Simulation summary

We ran r2SCAN on Ba<sub>2</sub>SrMoO<sub>6</sub> (P2<sub>1</sub>/c) and found that its crystallographic density D<sub>x</sub> is 5.83 g cm⁻³, its formation energy ΔE<sub>cp</sub> relative to the most competing phases is -17 meV/atom and its energy of cohesion is 5.71 eV per atom.

When the (0001) facet of 1T-zirconium ditelluride is calculated with r2SCAN+rVV10, the surface energy per unit area is 0.18 J/m2.

We ran r2SCAN on the (311) facet of Nd<sub>2</sub>PtO<sub>4</sub> (Cmce) (remark: 4f levels left out) and found that its ionisation energy is 4.64 eV.

We ran r2SCAN on ScRhSb (F-43m) and found that its crystallographic density D<sub>x</sub> is 7.21 g cm⁻³, its formation energy ΔE<sub>cp</sub> relative to the most competing phases is -100 meV/atom, its energy of cohesion is 5.04 eV per atom and its electronic density of states at the Fermi level N(E<sub>F</sub>) is 0.86 per eV per atom.

We ran PBEsol on the (332) facet of dizirconium silicide (I4/mcm) and found that its surface energy per unit area is 2.24 J/m2.

When a neutral missing Te atom in CuZn<sub>2</sub>GaTe<sub>4</sub> (I-42m) is calculated with r2SCAN, the vacancy-induced change in total magnetic moment is 0.00 Bohr magnetons.

We ran LDA on Sc<sub>4</sub>BiS<sub>2</sub> (Pnma) and found that its B<sub>0</sub> is 96 GPa.

When CdI2-type silicon disulfide (P-3m1) is calculated with HSE06, the calculated energy band gap is 2.18 eV.

We ran r2SCAN+rVV10 on Si<sub>2</sub>BAs (I-42d) and found that its G is 96 GPa and its Young's modulus (Y) is 225 GPa.

When Ni16Ti7SbO32 (P-43m) is calculated with HSE06, the V/N is 10.5 Å³/atom.

We ran r2SCAN on the (100) facet of paolovite (Pd<sub>2</sub>Sn) and found that its work function Φ is 4.49 eV.

We ran r2SCAN on Zn<sub>2</sub>SiTe<sub>4</sub> (I-42m) and found that its crystallographic density D<sub>x</sub> is 5.20 g cm⁻³, its formation energy ΔE<sub>cp</sub> relative to the most competing phases is 17 meV/atom and its energy of cohesion is 2.74 eV per atom.

We ran r2SCAN on SrRhGe3 (I4mm) and found that its heat of formation is -0.60 eV per atom.

We ran r2SCAN on LaMgRu (Cmce) and found that its heat of formation is -0.24 eV per atom.

We ran r2SCAN+U on Ca<sub>24</sub>Co<sub>5</sub>ScO<sub>36</sub> (P-3) and found that its G is 63 GPa and its Young's modulus (Y) is 162 GPa.

We ran r2SCAN on interstitial Cl in Ru7B3 (P63mc) and found that its binding energy E<sub>b</sub> of one inserted Cl atom is -4.76 eV, its relaxation volume of one Cl interstitial is 18.7 Å³ and its net spin moment change of the simulation cell after inserting one chlorine atom is 0.00 Bohr magnetons.

When EuIr<sub>4</sub>In<sub>2</sub>Ge<sub>4</sub> (I-42m) is calculated with r2SCAN, with faces that a learned potential relaxed and DFT didn't, the formation energy of a 5 nm nanoparticle from MLIP-relaxed slabs (no DFT relaxation) is -0.315 eV per atom.

We ran r2SCAN on the (110) surface of ZrTa2N (P4/nmm) and found that its work function Φ is 3.99 eV.

When the (114) facet of Y<sub>2</sub>NiAl<sub>4</sub>Ge<sub>2</sub> (I4/mmm) (spin-paired calculation) is calculated with r2SCAN, the surface energy per unit area is 1.17 J/m2.

When the (100) facet of Ca<sub>2</sub>In (Pnma) is calculated with r2SCAN (remark: perhaps lowered by a distortion), the surface energy per unit area is 0.71 J/m2.

When Ca<sub>2</sub>TiO<sub>4</sub> (Pbam) is calculated with HSE06, the calculated energy band gap is 4.41 eV.

When zirconium trisulfide (P2<sub>1</sub>/m) is calculated with HSE06, the calculated E<sub>g</sub> (direct) is 2.06 eV and the calculated band gap with SOC is 1.98 eV. Experiment gives it a smallest direct gap of 2.57 eV (ZrSe3 type, single crystal, E perpendicular to b, optical absorption) and an optical gap of 2.0 eV (rounded literature value).

We ran r2SCAN+rVV10 on the (100) facet of rock-salt magnesium telluride and found that its surface energy per unit area is 0.41 J/m2.

We ran r2SCAN on the (001) facet of LaScSi (I4/mmm) and found that its work function Φ is 2.28 eV.

We ran r2SCAN on the (11-21) facet of Zr<sub>4</sub>Ti<sub>3</sub> (P6<sub>3</sub>/m) (remark: perhaps lowered by a distortion) and found that its surface energy per unit area is 1.90 J/m2.

We ran r2SCAN+rVV10 on ScTiO (P4/nmm) and found that its G is 77 GPa and its Young's modulus (Y) is 199 GPa.

We ran HSEsol on Al<sub>31</sub>Si<sub>16</sub>SbTe<sub>16</sub> (P2) and found that its calculated band gap with SOC is 0.74 eV, its crystallographic density D<sub>x</sub> is 3.43 g cm⁻³ and its formation energy ΔE<sub>cp</sub> relative to the most competing phases is 77 meV/atom.

We ran HSE06 on delafossite silver indium oxide (R-3m) and found that its magnetic moment per atom is 0.00 μB/atom.

When the (11-23) surface of LaMgAl4 (P6/mmm) is calculated with r2SCAN, the surface energy per unit area is 1.08 J/m2.

When Mn16AuCr7O32 (P-1) is calculated with HSE06, the V/N is 11.0 Å³/atom.

When a Mn dopant on a Ga site in β-gallium(III) oxide is calculated with the study of a defect in HSE06 (with r2SCAN's lattice and size correction), the donor level below the CBM (HSE06) is 2.14 eV, the acceptor transition level of the defect above the valence band maximum (HSE06) is 3.32 eV and the distance of the deepest charge transition level from the closer band edge, calculated with HSE06 is 2.07 eV.

We ran r2SCAN+rVV10 on InSiS3 (R-3) and found that its crystallographic density D<sub>x</sub> is 3.65 g cm⁻³, its formation energy ΔE<sub>cp</sub> relative to the most competing phases is -4 meV/atom and its energy of cohesion is 4.08 eV per atom.